First-principles data

With r2SCAN, we obtain for coesite (silica) [C2/c] (+1% biaxial strain in the (010) plane, other dimensions held) a mean nearest-neighbour distance of 1.615 Å, a shortest Si–neighbor distance in the first coordination shell of 1.605 Å and a maximum first-shell bond length around silicon of 1.625 Å. With SCAN+rVV10, we obtain for monoclinic W2SnS3Se3 [Cm] (remark: doubtful) an effective mass of electrons of 0.50 m0. Calculations on tetragonal yttrium oxyfluoride [P4/nmm] (+4.5% shear strain between [110] and [001]) with LDA yield an average high-frequency dielectric constant of 3.446 and a n∞ (orientational average) of 1.856. Measurements on unstrained YOF (tetragonal, P4/nmm) find a refractive index of 1.682 (at 589 nm, least principal value). Calculations on tetragonal BaRuAs [P4/nmm] with HSE06 yield a formation enthalpy of -0.8 eV per atom. With LDA, we obtain for tetragonal LaPd4Zn2 [I4/mmm] an average volume per atom of 16 Å3/atom. With HISS, we obtain for tetragonal Ag2CuAl [P4/mmm] a calculated energy band gap of 0.0 eV. Calculations on monoclinic FeIrRh3 [Cm] with HSE06 (remark: not the ground state) yield a formation enthalpy of -0.2 eV per atom. Calculations on hexagonal TiZnAl [P-6m2] with HSEsol yield an elastic-constant Debye temperature TD of 570.9 K. Calculations on ZnCdSn2P3Sb [P1] with r2SCAN yield a harmonic mean of the directional hole effective masses of 0.130 m0. Calculations on NiAs-type magnesium selenide (+2% biaxial strain in the (0001) plane) with PBEsol yield an average volume per atom of 21 Å3/atom. With PET-OMAD-S (machine-learned potential), we obtain for monoclinic TiVSi2 [P2/m] (remark: without LO-TO splitting) a top zone-centre optical mode of 396 cm^-1. Calculations on tetragonal ditungsten boride [I4/mcm] (+4.5% uniaxial strain along [100]) with PET-OMAD-S (machine-learned potential) yield an average volume per atom of 12 Å3/atom. Experimentally, unstrained W2B (I4/mcm) has a volume of 12.26 Å³/atom (diffraction).